According to HSE06, tetragonal ordered Cu₃Sn₀.₅Ge₀.₅ [P4/mmm] has an E_f of 0.0 eV/atom.
According to vdW-DF-C09, tetragonal CaCuZn₂Se₄ [I-42m] (-1.2% strain applied along the [110] axis) (remark: doubtful: the average over energy may be far from the value at the Fermi level itself, and can even change the other way) has a density of states N(E) averaged over approximately E_F ± 0.2 eV of 0.961 states/eV per atom.
At the PBEsol level, tetragonal Th₂FeSnN₂As₂ [P-4m2] shows a volume of 19 Å^3/atom.
According to HSE06, trigonal PdNi₇Ge₄ [P-3m1] has a volume of 12 Å^3/atom.
At the PET-MAD-S 1.6 (machine-learned potential) level, trigonal ordered Sn₀.₂Si₀.₈C [P3m1] shows a shear modulus (VRH average) of 149.0 GPa, a Young's modulus (Voigt–Reuss–Hill average) of 356.4 GPa, a stiffness matrix element C11 of 417.1 GPa, a stiffness matrix element C12 of 102.3 GPa, a stiffness matrix element C13 of 58.84 GPa and a stiffness matrix element C33 of 483.8 GPa.
At the r2SCAN+SOC level, tetragonal Mg₂Pt₉Ru [P4/mmm] shows an E_f of -0.4 eV/atom.
At the vdW-DF2 level, trigonal B₆PBi₃Sb₂ [P3m1] (+0.8% strain applied along the [1-100] axis) shows an E_strained − E_unstrained of 0.525 meV atom⁻¹ and an axial stress under uniaxial loading (tensile positive) of 1.090 GPa.
At the HSE06 level, monoclinic Sr₂WTiO₆ [C2/m] shows a volume of 12 Å^3/atom.
According to r2SCAN, orthorhombic CaLa₂CoBi [Imma] (ε_biax = +0.5% in the (001) plane) has a largest Bi–ligand distance in the first coordination shell of 3.794 Å and a (001) out-of-plane strain of -0.307 %.
According to MACE-MPA-0 (machine-learned potential), tetragonal Ti₃Mo₄ [I4/mmm] has an E_f of -0.1 eV/atom.
At the TPSS level, Hf2Zr2CN3 [P3m1] (+3% biaxial strain in the (0001) plane) shows a calculated bandgap of 0.0 eV.
According to LDA, monoclinic HfVSe₂Te₂ [Cm] (remark: doubtful) has a density of states N(E) averaged over approximately E_F ± 0.2 eV of 0.564 states/eV per atom.
At the BEEF-vdW level, tetragonal RbMnP [P4/nmm] shows a magnetic moment of 0.0 μB per atom.
According to TM, monoclinic Co₂Ag₃Cu₂ [C2/m] (remark: doubtful: it includes the strain energy of another functional's geometry) has an E_f of 0.3 eV/atom.
At the MACE-MPA-0 (machine-learned potential) level, cubic WCo₄Al [F-43m] shows a volume of 12 Å^3/atom.
According to rVV10, triclinic C₅H₇N₁₁O₆ [P-1] (external pressure of 1 GPa) has a calculated smallest valence-to-conduction band gap at the same k-point of 1.592 eV.
According to HSE06, CaVAsO6 [P312] has a volume of 12 Å^3/atom.
According to LDA, monoclinic Ti₃SnO₈ [P2] (-0.75% strain applied along the [100] axis) has a calculated bandgap of 2.2 eV.
At the TM level, AgF2 [Cmce] (+0.5% biaxial strain in the (010) plane) shows a density of states N(E) averaged over approximately E_F ± 0.2 eV of 0.560 states/eV per atom.
At the HISS level, tetragonal Pu₂Rh₂In [P4/mbm] (+2.4% strain applied along the [100] axis) shows a density of states N(E) averaged over approximately E_F ± 0.2 eV of 0.415 states/eV per atom, a spin polarization ratio near the Fermi energy of 18.71 % and a largest atomic spin magnetic moment of 4.729 μ_B.
According to PBEsol, tetragonal AGS (ε_biax = +3.6% in the (100) plane) (remark: doubtful: two programs disagree under PBEsol) has a calculated bandgap of 0.9 eV. Measurements on unstrained AgGaS2 (I-42d) find a band gap of 2.75 eV (298 K).
At the PET-MAD-S 1.6 (machine-learned potential) level, tetragonal AgCuZnSiTe₄ [I-4] shows a bulk modulus B of 50 GPa.
According to PBEsol, tetragonal AgCuCdSiSe₄ [I-4] (remark: without LO-TO splitting) has a highest Γ-point phonon frequency of 395 cm^-1.
At the r2SCAN+rVV10 level, rhombohedral Mn₃Fe₂Co₂ [R3m] shows a density of states N(E) averaged over approximately E_F ± 0.2 eV of 1.416 states/eV per atom.
According to HSE06, orthorhombic ordered In₀.₂₅Al₀.₇₅As [Fmm2] has a volume of 24 Å^3/atom.
According to r2SCAN, orthorhombic molybdenum monoboride (ε_biax = -0.5% in the (100) plane) has a volume of 10 Å^3/atom. Experimentally, unstrained MoB (I41/amd) has a volume of 10.23 Å³/atom (diffraction).
According to PBEsol, stishovite (silicon dioxide) has a calculated bandgap of 5.2 eV. As measured, it has an optical gap of 8.75 eV (single crystal, 290 K, optical absorption threshold).
At the r2SCAN level, monoclinic MgSn₅Te₆ [C2/m] shows an E_f of -0.4 eV/atom.
According to r2SCAN, monoclinic ordered GaSb₀.₆As₀.₄ [C2] has a density of 5.456 g/cm^3, an average nearest-neighbor distance of 2.522 Å, a unit cell dimension a of 13.28 Å, a b of 5.949 Å, a c lattice constant of 9.394 Å and a cell angle beta (conventional cell) of 134.9 °.
According to AM05, tetragonal LaMn₂GeSi [I4mm] has a magnetic moment of 0.7 μB per atom.
At the PBEsol level, tetragonal HgGaTe₂ [I4/mcm] shows a volume of 27 Å^3/atom.
According to rev-vdW-DF2, hexagonal molybdenum diselenide [P-6m2] (external pressure of 1 GPa) has a conduction-band effective mass of 0.56 m0. When MoSe2 (P63/mmc) is measured, the electron mass is 0.8 m_e (monolayer).